Simulation summary

PET-OMat-S+D3(BJ) (machine-learned potential) predicts that RuNiGe2 [No. 31] (ε_biax = -1% in the (010) plane) has an E_strain of 1.601 meV/atom and an average of the two in-plane principal stresses (tension taken as positive) of -1.771 GPa.

PET-OMat-S (machine-learned potential) predicts that Pd3Te [No. 225] has a volume of 17.2 Å³ per atom.

DFT (LDA) predicts that InNaO [No. 123] (remark: without LO-TO splitting) has a highest Γ-point phonon frequency of 311 cm-1.

DFT-r2SCAN predicts that Cu3Au5 [No. 139] (-2.4% strain applied along the [110] axis) has a N(E) within ~0.2 eV of EF of 0.276 states/eV per atom, an E_strain of 2.099 meV/atom and a uniaxial stress (+ tensile, − compressive) of -1.540 GPa.

PET-OMat-S+D3(BJ) (machine-learned potential) gives K2PdC2 [No. 164] a volume of 23.5 Å³ per atom.

MACE-MPA-0 (machine-learned potential) predicts that Mg4Ag3Au [No. 229] (ε_biax = -1.5% in the (001) plane) has an E_strain of 1.193 meV/atom and an average of the two in-plane principal stresses (tension taken as positive) of -0.681 GPa.

Stillinger-Weber (force field) predicts that ZnSe (-2% strain applied along the [111] axis) has a volume of 22.6 Å³ per atom. When unstrained ZnSe (F-43m) is measured, the volume is 22.55 Å³/atom (diffraction).

GFN1-xTB (tight binding) gives Co3Ni2Si10 [No. 12] (+1% strain applied along the [001] axis) an E_strain of 0.585 meV/atom and a uniaxial stress (+ tensile, − compressive) of 1.284 GPa.